Simulation summary

an optimally tuned hybrid with spin-orbit coupling run on TlIn₅GaO₉F₃ [P1] finished: calculated band gap Eg = 2.93 eV
HSE run on GeO2 [Fddd] finished: calculated band gap Eg = 5.16 eV [measured: GeO2 (rutile, P42/mnm): band gap 4.68 eV (10 K, optical absorption)]